| formula | space group | case | theory | remark | calculated band gap E<sub>g</sub> [eV] | lab value |
|---|---|---|---|---|---|---|
| CrMoPt<sub>8</sub> | P4/m | - | r2SCAN | - | 0.00 | - |
| Ti<sub>3</sub>Mo<sub>3</sub>AgAl | R3 | - | HSE06 | - | 0.00 | - |
| SrCaPt<sub>2</sub>Ga | C2 | - | LDA | - | 0.00 | - |
| GaB<sub>2</sub>P<sub>3</sub> | P3m1 | - | HSE12 | - | 0.93 | - |
| TiSiO<sub>4</sub> (titanium orthosilicate) | I-4m2 | - | MS2 | - | 2.59 | - |
| MgCd2WO6 | R3 | - | DD-r2SCANH+SOC | - | 4.63 | - |
| InGa<sub>3</sub>Te<sub>3</sub>S | P3m1 | under 2 GPa | HSE06+D3 | - | 1.01 | - |
| AlN (aluminum nitride) | P4<sub>2</sub>/mnm | under 6 GPa | r2SCAN+rVV10 | - | 4.68 | AlN (phase not stated) at ambient pressure: band gap = 6.2 eV (extrapolated to 0 K, Varshni fit) |
| KNaIn<sub>2</sub>Si<sub>2</sub> | P4mm | - | r2SCAN | - | 0.00 | - |
| RbTlPdF<sub>3</sub>Br | Pm | +2% biaxial strain parallel to (001) | r2SCAN | - | 1.71 | - |
| TaTiSi2As2 | P4mm | - | WC | - | 0.00 | - |
| Na<sub>4</sub>H<sub>2</sub>O<sub>2</sub>BrCl | Pm | - | LDA | - | 3.60 | - |
| LiHClBr | Cm | - | PBEsol+SOC | - | 4.79 | - |
| HgSbO<sub>2</sub>F | P2<sub>1</sub>/m | - | r2SCAN+rVV10 | - | 1.48 | - |
| Hf2TiSi6 | C222 | - | PBEsol+DMFT | - | 0.00 | - |
| Ni<sub>4</sub>SiGe | Imma | - | PBEsol+DMFT | - | 0.00 | - |
| AuInS2 | R-3m | +1% uniaxial strain along [0001] | ωB97X | - | 6.25 | - |
| Hf<sub>2</sub>IrCo<sub>3</sub> | R-3m | - | LDA | - | 0.00 | - |
| In3AlSb4 | R3m | - | DD-r2SCANH+SOC | - | 0.49 | - |
| Pd<sub>3</sub>Cu<sub>2</sub>In | P-6m2 | - | r2SCAN | - | 0.00 | - |
| TaTiCo<sub>6</sub> | P4/mmm | - | r2SCAN+rVV10 | - | 0.00 | - |
| Pb<sub>3</sub>SiO<sub>6</sub> | R-3 | - | HSE06 | - | 1.18 | - |
| Pb4Ge3Sn | P3m1 | - | HSE06 | - | 0.00 | - |
| Ag<sub>2</sub>CdGeSe<sub>4</sub> | I-4 | - | BLYP | doubtful: the gap is so narrow that the bands may be crossed or inverted | 0.14 | - |
| LaAgSeS | P3m1 | - | HSE06 | - | 2.80 | - |
| CaMg | Pm-3m | - | HSE12s | - | 0.00 | - |
| MgZn<sub>5</sub>Te<sub>6</sub> | P3m1 | - | HSE06 | - | 2.25 | - |
| wurtzite indium(III) nitride | - | -1.5% [1-100] uniaxial strain | HSE06 | - | 0.66 | unstrained InN (P63mc): band gap = 0.7 eV (photoluminescence) |
| Lu2HfN3 | P-3m1 | - | LDA+SOC | - | 0.00 | - |
| MgZn2P2 | P-3m1 | - | r2SCAN | - | 0.93 | - |
| BeZnGe<sub>2</sub>As<sub>4</sub> | I-4 | - | HSE06 | - | 1.29 | - |
| AuGeSb | P3m1 | - | HSE06 | - | 0.00 | - |